DFT results

## barium aluminum oxide in P2_12_12_1, orthorhombic, (001) slab
r2SCAN results
surface energy γ: 1.4 J/m2

## BaPtSn3 in I4mm
RPBE results
energy of adsorption of CO (GGA-RPBE): -0.93 eV

## dicalcium stannate in Pbam, orthorhombic
r2SCAN results
electronic contribution to the dielectric constant from r2SCAN: 3.66

## CuAlSnS4 in P4_122, tetragonal
HSE06 results
calculated E_g: 1.8 eV

## Sr3Ga2O6 in P21, neutral O vacancy, O-rich
r2SCAN results
defect formation enthalpy ΔH_f: 4.2 eV

## La2MgSnO6 in P21/c
r2SCAN+rVV10 results
V/N: 13 A^3/atom

## PrSiS3 in P2_1/c, monoclinic
r2SCAN results
V/N: 23 A^3/atom

## CdSnSbP in Cc, monoclinic, (010) slab
r2SCAN+rVV10 results
semi-local DFT ionization potential (IP): 4.91 eV
χ (semilocal DFT): 4.42 eV

## K2CdSiS4 in C2, monoclinic
r2SCAN+rVV10 results
formation energy from the elements: -1.2 eV per atom

## PbTiO4 in I4_1md, tetragonal
HSE06 results
calculated E_g: 2.7 eV

## Ga4GeSb2Se in I-4, tetragonal
r2SCAN+rVV10 results
mass per unit volume: 5.40 g/cm^3
energy above the convex hull of competing phases: 16 meV atom⁻¹
E_coh per atom: 3.31 eV per atom

## Mg2ZnS3 in Cc, monoclinic, carriers: electrons
a thermal average over PBEsol's bands (fitted to HSE06's) results
electron conductivity mass m*_c from the HSE06 band structure: 0.260 m0

## CoPt2 in I4/mmm, tetragonal, double counting: fixed, kelvin: 600
r2SCAN+DMFT at 600 K with a fixed double counting, paramagnetic results
band gap of the paramagnetic state from DMFT: 0.0 eV

## Co10SnGe2O16 in R-3m
r2SCAN+U results
total magnetic moment per atom: 0.4 μB/atom

## NaAu(SeO3)2 in P-1, triclinic
HSE06 results
calculated E_g: 3.6 eV

## Ta2N in P-31m, no spin
r2SCAN results
V/N: 13 A^3/atom

## Ti7V(CO3)16 in P-1, triclinic, (-111) slab
r2SCAN results
remark: perhaps lowered by a distortion
surface energy γ: 0.6 J/m2

## Hf2TiO6 in C2/m, monoclinic
r2SCAN+U results
bulk modulus B: 234 GPa

## Ti5Hg3 in P4/mmm, tetragonal
r2SCAN results
V/N: 18 A^3/atom

## Cd2TeSe in I-42d
r2SCAN results
total magnetic moment per atom: 0.0 μB/atom

## Sr2HgS3 in Fdd2, orthorhombic
r2SCAN results
bulk modulus B: 38 GPa

## ZrAsTe in Immm, orthorhombic, neutral vacancy on the tellurium sublattice, Te-rich
r2SCAN+rVV10 results
defect formation enthalpy ΔH_f: 2.6 eV

## cobaltous thiocyanate in C2/m, monoclinic
HSE06 results
calculated E_g: 1.9 eV
observed: band gap 3.2 eV (powder, diffuse reflectance)

## BaAu2SiSe4 in I222, orthorhombic
r2SCAN+rVV10 results
G-modulus: 11 GPa
Young's modulus E: 30 GPa